{"compound": "PdTa2N3Br3", "space_group": "Cm, No. 8", "system": "sheet, 1 layer thick", "method": "LDA", "remark": "doubtful", "EA [eV]": 5.54}
{"compound": "In3GaAlSb5", "space_group": "R3m, No. 160", "system": "(11-20) face, thickness t = 6.8 Å", "method": "PBEsol", "EA [eV]": 4.60}
{"compound": "Bi2S3", "space_group": "R-3m", "system": "sheet, 2 layers", "method": "rev-vdW-DF2", "EA [eV]": 5.54}
{"compound": "hexagonal-diamond Ge", "system": "(11-20) face, 6.0 Å thick hydrogen-passivated film", "method": "PBEsol", "EA [eV]": 3.06}
{"compound": "alpha-GaN", "system": "(10-10) face, thickness t = 8.3 Å", "experiment": "electron affinity 4.06 eV ((10-10) face, scanning tunnelling spectroscopy in vacuum)", "method": "PBEsol+D3", "EA [eV]": 4.38}
{"compound": "LaZnSbO", "space_group": "P4/nmm, No. 129", "system": "(1 0 0) face, thickness t = 6.3 Å", "method": "r2SCAN", "EA [eV]": 2.59}
{"compound": "HfGeO4", "space_group": "Cmmm, No. 65", "system": "(1 0 0) face, thickness t = 9.7 Å", "method": "vdW-DF2", "EA [eV]": 7.32}
{"compound": "In3P2As", "space_group": "Imm2, No. 44", "system": "(1 0 0) face, thickness t = 4.2 Å", "method": "PBE", "EA [eV]": 3.34}
{"compound": "CdNi2Br6", "space_group": "C2/m, No. 12", "system": "sheet, 1 layer thick", "method": "LDA", "EA [eV]": 5.56}
{"compound": "Cd2I3Cl", "space_group": "R-3m", "system": "sheet, 1 layer", "method": "PBEsol+D3", "EA [eV]": 3.86}
{"compound": "InGaPSb", "space_group": "P3m1, No. 156", "system": "(11-20) face, thickness t = 4.2 Å", "method": "PBEsol", "EA [eV]": 3.91}
{"compound": "InGaS2", "space_group": "R3m, No. 160", "system": "sheet, 1 layer thick", "method": "HSE06@PBE", "remark": "doubtful", "EA [eV]": 4.20}
{"compound": "Al2SeS", "space_group": "Pmn21", "system": "(100) surface, 7.5 Å film", "method": "r2SCAN", "EA [eV]": 3.90}
{"compound": "SnSiO4", "space_group": "P-421m, No. 113", "system": "(1 0 0) face, thickness t = 6.8 Å", "method": "PBE0@PBE", "EA [eV]": 4.69}
{"compound": "cuprite-type Ag2O", "system": "(1 1 1) face, thickness t = 8.1 Å", "method": "WC", "EA [eV]": 4.58}
{"compound": "Cs2SnI6", "space_group": "Fm-3m", "system": "(111) surface, 13.9 Å film", "method": "r2SCAN", "EA [eV]": 5.27}